DFT results

* rutile-type manganese difluoride: LAK (remark: without LO-TO splitting) highest zone-center phonon frequency 485 cm-1; vs experimental value: highest zone-centre phonon 476 cm⁻¹ (rutile, single crystal, 298 K, B2g, highest Raman-active mode; infrared modes not listed, Raman scattering)
* Ba2CuTeO6 in C2/m, No. 12: DFT-PBE (remark: it relaxed far from the starting structure; without LO-TO splitting) highest zone-center phonon frequency 630 cm-1
* lanthanum hafnium oxide pyrochlore: PET-MAD, harmonic, on a structure that the potential relaxed and DFT didn't (remark: without LO-TO splitting) highest zone-center phonon frequency 748 cm-1; vs experimental value: highest zone-centre phonon 755 cm⁻¹ (pyrochlore, powder, highest Raman-active mode, F2g, Raman spectroscopy)
* Na2Ti3O7 in P21/m: SCAN (remark: without LO-TO splitting) highest zone-center phonon frequency 918 cm-1
* rocksalt strontia: r²SCAN+D3 (remark: without LO-TO splitting) highest zone-center phonon frequency 221 cm-1; vs experimental value: highest zone-centre phonon 224 cm⁻¹
* zero-dimensional perovskite tetracesium lead hexabromide in R-3c, No. 167: PBE+D3 (remark: without LO-TO splitting) highest zone-center phonon frequency 121 cm-1; vs experimental value: Cs4PbBr6 (R-3c): highest zone-centre phonon 126 cm⁻¹ (film, Raman spectroscopy)
* GaP (gallium(III) phosphide): PET-OMAD, harmonic, on a structure that the potential relaxed and DFT didn't (remark: without LO-TO splitting) highest zone-center phonon frequency 347 cm-1; vs experimental value: highest zone-centre phonon 367 cm⁻¹ (zinc blende, Raman spectroscopy)
* tetragonal sodium thiophosphate: HSE06+D3 (remark: without LO-TO splitting) highest zone-center phonon frequency 587 cm-1; vs experimental value: highest zone-centre phonon 570 cm⁻¹ (powder, 100 K, Raman)
* CdCl2 (cadmium(II) chloride) in R-3m, No. 166: HSEsol (remark: without LO-TO splitting) highest zone-center phonon frequency 224 cm-1
* double perovskite Cs2NaFeCl6 in Fm-3m: BEEF-vdW (remark: without LO-TO splitting) highest zone-center phonon frequency 259 cm-1; vs experimental value: highest zone-centre phonon 299.7 cm⁻¹ (single crystal, 110 K, polarised Raman scattering)
* WOCl4 in I4: revPBE+D3 (remark: D3 may have made this false; without LO-TO splitting) highest zone-center phonon frequency 801 cm-1
* cesium hexaiodostannate(IV) double perovskite: DFT-HSE06 (remark: without LO-TO splitting) highest zone-center phonon frequency 163 cm-1
* rocksalt europium(II) telluride: r²SCANh (remark: without LO-TO splitting) highest zone-center phonon frequency 105 cm-1; vs experimental value: EuTe (Fm-3m): highest zone-centre phonon 110 cm⁻¹ (at 5 K, by far-infrared transmission, on a film)
* Nd2Zr2O7 (neodymium zirconate) in Fd-3m, No. 227: vdW-DF3-opt2 (remark: without LO-TO splitting) highest zone-center phonon frequency 741 cm-1
* Ta4AlC3 in P63/mmc: vdW-DF-cx (remark: without LO-TO splitting) highest zone-center phonon frequency 688 cm-1; vs experimental value: highest zone-centre phonon 685 cm⁻¹ (α, highest Raman-active mode, E1g, Raman spectroscopy)
* C in Fd-3m: PET-OMAD, harmonic, on a structure that the potential relaxed and DFT didn't (remark: without LO-TO splitting) highest zone-center phonon frequency 1279 cm-1; vs experimental value: highest zone-centre phonon 1332.3 cm⁻¹ (diamond, triply degenerate, only first-order mode, Raman)
* Ag2MoO4 in Fd-3m: rev-vdW-DF2 (remark: without LO-TO splitting) highest zone-center phonon frequency 829 cm-1; vs experimental value: highest zone-centre phonon 872 cm⁻¹ (powder, 295 K, micro-Raman)
* orthorhombic YFeO3 in Pnma: optB86b-vdW (remark: without LO-TO splitting) highest zone-center phonon frequency 566 cm-1
* KEuGeS4 in P21, No. 4: rev-vdW-DF2 (remark: without LO-TO splitting) highest zone-center phonon frequency 393 cm-1
* chalcopyrite CuGaS2 in I-42d: PBE+D3 (remark: without LO-TO splitting) highest zone-center phonon frequency 359 cm-1; vs experimental value: highest zone-centre phonon 372 cm⁻¹ (chalcopyrite, Raman spectroscopy)
* wittichenite BiCu3S3: vdW-DF3-opt2 (remark: without LO-TO splitting) highest zone-center phonon frequency 345 cm-1; vs experimental value: BiCu3S3 (P212121): highest zone-centre phonon 331 cm⁻¹ (film, Raman)
* m-lanthanum vanadate: rVV10 (remark: without LO-TO splitting) highest zone-center phonon frequency 858 cm-1; vs experimental value: highest zone-centre phonon 874.1 cm⁻¹ (monoclinic monazite, powder, 300 K, Raman spectroscopy)
* kyawthuite (bismuth antimonate) in C2/c, No. 15: DFT (LDA) (remark: without LO-TO splitting) highest zone-center phonon frequency 751 cm-1; vs experimental value: highest zone-centre phonon 783 cm⁻¹ (powder, Raman)
* potassium gadolinium fluoride K3GdF6 in P21/c, No. 14: LAK (remark: without LO-TO splitting) highest zone-center phonon frequency 462 cm-1